Simulation summary

When TiSi₂O₆ (C222, orthorhombic) (+1.5% biaxial strain in the (001) plane) is calculated with DFT-PBEsol, the lattice parameter along the a axis is 5.233 Å, the b is 9.575 Å, the lattice parameter c is 5.714 Å, the mass per unit volume is 2.320 g/cm^3, the mean nearest-neighbour distance is 1.647 Å and the distance from titanium to the closest atom in its first coordination shell is 1.805 Å.

We ran DFT-PBEsol on GaAl2AsSb2 (Imm2) and found that its lattice parameter along the a axis is 4.247 Å, its b is 12.72 Å, its lattice parameter c is 5.983 Å, its mass per unit volume is 4.545 g/cm^3, its mean nearest-neighbour distance is 2.532 Å and its distance from arsenic to the closest atom in its first coordination shell is 2.463 Å.

We ran PBE+D3(BJ) on ordered MoS₁.₅Se₀.₅ (Pmm2, orthorhombic) and found that its lattice parameter along the a axis is 3.179 Å, its b is 12.26 Å, its lattice parameter c is 5.503 Å, its mass per unit volume is 5.684 g/cm^3 and its mean nearest-neighbour distance is 2.419 Å.

In the lab, Se (P3121) shows a = 4.366, c = 4.959 Å (hexagonal (hP3)) and a density of 4.81 g/cm³ (grey). When Se (P3₁21, trigonal) is calculated with PBE+D3(BJ), the lattice parameter along the a axis is 4.059 Å, the lattice parameter c is 5.135 Å, the mass per unit volume is 5.368 g/cm^3, the mean nearest-neighbour distance is 2.445 Å, the distance from selenium to the closest atom in its first coordination shell is 2.445 Å and the longest Se–neighbour distance in the first coordination sphere is 2.445 Å.

When ZrPt3Si3Ge (Pm) is calculated with DFT-PBEsol, the lattice parameter along the a axis is 5.655 Å, the b is 3.823 Å, the lattice parameter c is 5.938 Å, the mass per unit volume is 10.98 g/cm^3, the mean nearest-neighbour distance is 2.480 Å and the β (conventional cell) is 100.9 deg.

We ran rev-vdW-DF2 on AlB₃N₃P (Imm2, orthorhombic) (at 4.5 GPa) and found that its lattice parameter along the a axis is 5.690 Å, its b is 5.967 Å, its lattice parameter c is 4.934 Å, its mass per unit volume is 2.625 g/cm^3, its mean nearest-neighbour distance is 1.543 Å and its distance from nitrogen to the closest atom in its first coordination shell is 1.440 Å.

When RbC₈ (P6/mmm, hexagonal) (+1% uniaxial strain along [0001]) is calculated with DFT (LDA), the lattice parameter along the a axis is 4.932 Å, the lattice parameter c is 5.564 Å, the mass per unit volume is 2.571 g/cm^3, the mean nearest-neighbour distance is 1.613 Å, the distance from carbon to the closest atom in its first coordination shell is 1.423 Å and the longest C–neighbour distance in the first coordination sphere is 1.424 Å.

Experimentally, ZrO2 (Pca21) has a = 5.26, b = 5.068, c = 5.077 Å (diffraction, on the paper's own axes). Experimentally, ZrO2 (monoclinic, P21/c) has a density of 5.65 g/cm³. We ran DFT-r2SCAN on ZrO2 (Pca21) and found that its lattice parameter along the a axis is 5.288 Å, its b is 5.076 Å, its lattice parameter c is 5.100 Å, its mass per unit volume is 5.979 g/cm^3, its mean nearest-neighbour distance is 2.070 Å and its distance from oxygen to the closest atom in its first coordination shell is 2.041 Å.

We ran DFT-r2SCAN on YSc₂N₃ (C2/m, monoclinic) (+2% biaxial strain in the (100) plane) and found that its lattice parameter along the a axis is 16.97 Å, its b is 3.351 Å, its lattice parameter c is 5.807 Å, its mass per unit volume is 4.728 g/cm^3, its mean nearest-neighbour distance is 2.312 Å and its distance from nitrogen to the closest atom in its first coordination shell is 2.290 Å.

When unstrained Zr2N2S (P-3m1) is measured, a = 3.605, c = 6.421 Å (powder, diffraction). When Zr2N2S (P-3m1) (-2.4% biaxial strain in the (11-20) plane) is calculated with DFT-PBEsol, the lattice parameter along the a axis is 3.550 Å, the lattice parameter c is 6.218 Å, the mass per unit volume is 5.803 g/cm^3, the mean nearest-neighbour distance is 2.226 Å, the distance from nitrogen to the closest atom in its first coordination shell is 2.101 Å and the longest N–neighbour distance in the first coordination sphere is 2.138 Å.

We ran PBE+D3(BJ) on AlB₂N₃ (P6̄m2, hexagonal) and found that its lattice parameter along the a axis is 2.696 Å, its mass per unit volume is 2.380 g/cm^3, its mean nearest-neighbour distance is 1.594 Å, its distance from nitrogen to the closest atom in its first coordination shell is 1.557 Å and its longest N–neighbour distance in the first coordination sphere is 1.669 Å.

We ran DFT-PBEsol on ordered In₀.₅Ga₁.₅O₃ (Cm, monoclinic) (at 3 GPa) and found that its lattice parameter along the a axis is 11.23 Å, its b is 3.081 Å, its lattice parameter c is 6.459 Å, its mass per unit volume is 6.479 g/cm^3, its mean nearest-neighbour distance is 1.915 Å and its distance from gallium to the closest atom in its first coordination shell is 1.805 Å.

When AgAlTe₂ (Amm2, orthorhombic) is calculated with PBE+D3(BJ), the lattice parameter along the a axis is 3.907 Å, the b is 3.896 Å, the lattice parameter c is 13.70 Å, the mass per unit volume is 6.213 g/cm^3, the mean nearest-neighbour distance is 2.768 Å and the distance from silver to the closest atom in its first coordination shell is 2.820 Å.

We ran DFT-PBE on ordered PdNiGe₀.₅Si₁.₅ (Pm, monoclinic) (-1% biaxial strain in the (001) plane) and found that its lattice parameter along the a axis is 5.426 Å, its b is 3.415 Å, its lattice parameter c is 6.029 Å, its mass per unit volume is 7.239 g/cm^3, its mean nearest-neighbour distance is 2.355 Å and its distance from germanium to the closest atom in its first coordination shell is 2.417 Å.

When ordered Mg₀.₅Zn₀.₅O (P3m1, trigonal) is calculated with DFT-PBE, the lattice parameter along the a axis is 3.297 Å, the lattice parameter c is 10.43 Å, the mass per unit volume is 4.116 g/cm^3, the mean nearest-neighbour distance is 1.996 Å, the distance from zinc to the closest atom in its first coordination shell is 2.000 Å and the longest Zn–neighbour distance in the first coordination sphere is 2.016 Å.

We ran DFT-PBEsol on Hf₂TiC₃ (P2/m, monoclinic) (-1.2% biaxial strain in the (001) plane) and found that its lattice parameter along the a axis is 5.461 Å, its b is 3.157 Å, its lattice parameter c is 7.871 Å, its mass per unit volume is 10.79 g/cm^3, its mean nearest-neighbour distance is 2.224 Å and its distance from carbon to the closest atom in its first coordination shell is 2.204 Å.